Computed values

formula & space group & system & theory & remark & result & observed \\
\hline
L11 CuNi & - & (101̄0) surface plane, 4.2 Å film & LDA & - & surface energy σ 2.51 J/m2 & - \\
ilmenite-type magnesium metastannate & - & - & PBE+D3(BJ) & doubtful: it includes the strain energy of another functional's geometry & formation energy -2.23 eV per atom & - \\
PdNi7Ge4Si4 & Pm & - & r²SCAN+rVV10 & - & density of states within about 0.4 eV of the Fermi energy 0.287 states/eV per atom & - \\
Ag₄K₂S₃ & C2/m & - & r2SCAN & - & average volume per atom 22.9 A^3/atom & volume 22.82 Å³/atom (diffraction) \\
tungsten sulfide selenide (WSeS) & P3̄m1 & two-dimensional crystal, 3 layers & PET-OMat-S+D3(BJ) (machine-learned potential) & - & cleaving energy 0.57 J/m2 & - \\
WS2 & Pmn21 & - & PBE+D3(BJ) & - & unit cell dimension a 3.198 angstrom; cell length b 5.685 angstrom; unit-cell edge length c 11.73 angstrom; density 7.727 g cm⁻³; mean nearest-neighbour (NN) spacing 2.413 angstrom; mean interlayer d-spacing 5.863 angstrom & WS2 (C7, P63/mmc): density 7.5 g/cm³ \\
Al3As2Bi & I-4m2 & (100) surface, 10.4 Å film & HSE06@PBE & - & theoretical electronic band gap 0.65 eV & - \\
ordered Cd₀.₅Mg₀.₅S & P3m1 & Ga atom occupying a Cd lattice site, 1 in 9 & HSEsol & doubtful & total magnetization of the cell 1 Bohr magnetons & - \\
LSAO (SrLaAlO₄) & I4mm & Hg atom occupying an Al lattice site, 1 in 5 & r2SCAN & - & energy of substitution 10.77 eV & - \\
ordered Si₀.₅Ge₀.₂₅Sn₀.₂₅ & P3m1 & (112̄0) surface plane, 8.2 Å film, hydrogen-capped & PW91 & doubtful: it includes the strain energy of another functional's geometry & E_surf with the bulk solid and H₂ molecules as reference states 0.080 J/m2 & - \\
NbS₄W & P6̄m2 & neutral Nb vacancy defect, 24-atom cell, from the pure elements & vdW-DF-C09 & doubtful: it includes the strain energy of another functional's geometry & ΔEf 5.63 eV & - \\
ordered Ge₂Sn₀.₅Si₀.₅N₄ & I4̄ & - & PBE & - & average volume per atom 12.0 A^3/atom & - \\
AlAs₂Ga₂P & P3m1 & (112̄0) surface plane, 4.0 Å film & SCAN & - & electron affinity 3.66 eV & - \\
polar orthorhombic zirconium oxide & - & (100) surface plane, 10.4 Å film & SevenNet-l3i5 (machine-learned potential) & - & surface energy σ 1.07 J/m2 & ZrO2 (monoclinic, P21/c): mean surface energy 3.4 J/m² (surface enthalpy, anhydrous surface, averaged over facets, calorimetry on nanoparticles) \\
RuNiSi2 & P4/mmm & Ir substituting for Ru, 1 in 8 & revTPSS & - & density of states within about 0.4 eV of the Fermi energy 0.366 states/eV per atom & - \\
metallic silver (Ag) & - & - & PW91 & - & bulk modulus B 91 GPa & bulk modulus 100 GPa (fcc) \\
CGe₂Si₃ & I4̄m2 & neutral Si vacancy defect (next to 2 Ge and 2 Si), 30-atom cell & PBEsol & - & density of states within about 0.4 eV of the Fermi energy 0.061 states/eV per atom & - \\
IrRu & R3̄m & neutral Ir vacancy defect, 32-atom cell & PBE & - & average outward movement of the atoms coordinating the defect site -0.017 angstrom; greatest distance moved by any host atom 0.019 angstrom & - \\
As₂In₃Sb & P3m1 & neutral In-on-As antisite (site 1 of 2), 24-atom cell & r2SCAN & - & average outward movement of the atoms coordinating the defect site 0.116 angstrom; greatest distance moved by any host atom 0.161 angstrom & - \\
Ba₂OTe & C2/m & neutral O vacancy defect, under +0.75% of biaxial strain in the (11-20) plane (on the ordered crystal's own axes), 36-atom cell & PBE & doubtful: the moment doesn't fit the electron count, so bands are partly filled on this k-mesh & theoretical max. energy gap near EF 0.317 eV; theoretical HOMO-LUMO energy gap ΔEHL 0.000 eV & undoped Ba2OTe (P4/nmm): optical gap 3.0 eV (approximate value) \\
ordered InBr₀.₅I₀.₅ & Amm2 & - & LDA & without LO-TO splitting & highest Γ-point phonon frequency 105 cm⁻¹ & - \\
tantalum(III) nitride (TaN) & - & thin (101̄0)-oriented layer, about 8 Å thick, with Zr for the outermost Ta & r2SCAN & - & E_vac − EF 3.71 eV & - \\
ordered Hf₀.₇₅Zr₀.₂₅O₂ & P1 & - & PBEsol & - & theoretical electronic band gap 4.07 eV & - \\
cubic tungstic oxide & - & neutral H interstitial, 32-atom cell & r2SCAN & - & total magnetization of the cell 1 Bohr magnetons; highest spin moment of any atom 0.383 Bohr magnetons & - \\
AlAs₃Ga₅N₂P & Pm & - & PET-MAD-S 1.6 (machine-learned potential) & - & bulk modulus B 90 GPa & - \\
ordered InSe₀.₅S₀.₅ & - & two-dimensional crystal & PBE & - & theoretical electronic band gap 1.56 eV & - \\
ScGaAl2P4 & P4/mmm & neutral P vacancy (next to 4 Al, 1 Ga and 1 Sc), under +3% of biaxial strain in the (001) plane, 32-atom cell & vdW-DF-cx & - & density of states within about 0.4 eV of the Fermi energy 0.245 states/eV per atom & - \\
aluminium arsenide (AlAs) & - & (110) surface plane, 12.0 Å film & revPBE+D3(BJ) & - & electron affinity 4.31 eV & AlAs (zincblende, F-43m): electron affinity 3.5 eV (298 K) \\
Ge₄InLa₄Sn & P4/m & neutral La vacancy defect, 30-atom cell & optB88-vdW & - & density of states within about 0.4 eV of the Fermi energy 0.476 states/eV per atom & - \\
thenardite (Na2SO4) & Fddd & Pt substituting for Na, 1 in 8 & PBEsol & - & energy of substitution 6.37 eV & - \\
BaSrHf2O6 & Imm2 & - & PBE & - & density 7.752 g cm⁻³; mean nearest-neighbour (NN) spacing 2.213 angstrom; unit cell dimension a 5.907 angstrom; cell length b 8.316 angstrom; unit-cell edge length c 5.913 angstrom; mean Hf–neighbor distance (6 nearest neighbors) 2.104 angstrom & - \\
C₂Hf₅N₃ & C2/m & Se atom occupying a N lattice site (site 2 of 2), 1 in 9 & SevenNet-0 (machine-learned potential) & - & energy of substitution 3.18 eV & - \\